First-principles data

r2SCAN gives HfCr<sub>3</sub>Al<sub>2</sub>C<sub>2</sub> in P3m1 a compression modulus of 180 GPa.
PBEsol predicts that Be<sub>3</sub>Hg<sub>3</sub>SeTe<sub>5</sub> in P3m1 has a compression modulus of 49 GPa.
r2SCAN predicts that Hf<sub>4</sub>AuCu<sub>2</sub>Ga in R-3m has a compression modulus of 142 GPa.
PBEsol predicts that RuPb2 in P4/mmm has a compression modulus of 71 GPa.
PET-OMat-S (machine-learned potential) predicts that NbNi<sub>4</sub> in R-3m has a compression modulus of 176 GPa.
PET-OMat-S (machine-learned potential) predicts that NaLiCoS<sub>2</sub> in Cm has a compression modulus of 39 GPa.
SevenNet-0 (machine-learned potential) predicts that Rh<sub>3</sub>Cd<sub>2</sub>In in P4/mmm has a compression modulus of 145 GPa.
PBEsol predicts that FrK<sub>2</sub>AgAu<sub>2</sub>P<sub>2</sub> in C2/m has a compression modulus of 27 GPa.
MACE-MPA-0 (machine-learned potential) predicts that WRh<sub>2</sub>Ga in I4/mmm has a compression modulus of 260 GPa.
vdW-DF2 predicts that Sc<sub>3</sub>Al in Pm-3m (lattice parameters set to Sc<sub>3</sub>Sn values) has a compression modulus of 46 GPa.
rVV10+SOC predicts that SrPb<sub>2</sub>Te<sub>3</sub> in P-3m1 (lattice parameters set to SrSn<sub>2</sub>Te<sub>3</sub> values) has a compression modulus of 44 GPa.
HSE06 predicts that SrCd4Ge3 in P4/mmm has a compression modulus of 51 GPa.
PBEsol gives V<sub>5</sub>MnFe<sub>4</sub> in P4/mmm a compression modulus of 242 GPa.
HSE06 predicts that NiAs-type BaO in P63/mmc has a compression modulus of 73 GPa. In experiments on BaO (Fm-3m), the bulk modulus is 68.5 GPa.
rev-vdW-DF2 gives PbO in P4/nmm a compression modulus of 36 GPa. As measured, PbO (P4/nmm) has a bulk modulus of 23.1 GPa (powder, high-pressure X-ray diffraction).
PET-MAD-S 1.6 (machine-learned potential) gives Mg<sub>2</sub>Hg<sub>2</sub>S<sub>3</sub>Te in R3m a compression modulus of 49 GPa.
EAM (force field) predicts that Co<sub>8</sub>NiAg in P3m1 has a compression modulus of 165 GPa.
PBEsol predicts that Fe<sub>6</sub>C<sub>3</sub>N<sub>2</sub> in R-3m has a compression modulus of 290 GPa.
PBEsol gives BaSr2Sc4O9 in R-3m a compression modulus of 128 GPa.
MACE-MPA-0 (machine-learned potential) gives CsNa<sub>2</sub>Bi in Fm-3m a compression modulus of 21 GPa.
PBEsol predicts that CsNbCl<sub>6</sub> in F-43m has a compression modulus of 6 GPa.
LDA gives AlPSiS in P3m1 a compression modulus of 37 GPa.
SevenNet-0 (machine-learned potential) predicts that NbNiAs in P-62m has a compression modulus of 195 GPa.
PET-OMat-S (machine-learned potential) predicts that Hf<sub>2</sub>FeAl in P4/mmm has a compression modulus of 128 GPa.
r2SCAN predicts that NiAgCu2Al6 in P3m1 has a compression modulus of 119 GPa.
PET-MAD-S 1.6 (machine-learned potential) gives K3BSb2 in C2/c a compression modulus of 15 GPa.
r2SCAN gives RbTlSc<sub>2</sub>Te<sub>4</sub> in P-6m2 a compression modulus of 34 GPa.
MACE-MPA-0 (machine-learned potential) gives MgCd2Sc6Ga3 in C2/m a compression modulus of 60 GPa.
HSE06 predicts that TaRh2B4 in Immm has a compression modulus of 328 GPa.
PBEsol predicts that SrO in P63/mmc (remark: doubtful) has a compression modulus of 76 GPa. In experiments on SrO (NaCl type, Fm-3m), the bulk modulus is 91 GPa (mean cation polyhedral modulus, equals crystal's by symmetry).
SevenNet-0 (machine-learned potential) gives TlIrCrO6 in P312 a compression modulus of 82 GPa.
r2SCAN predicts that VCu3 in P63/mmc (remark: not the ground state) has a compression modulus of 135 GPa.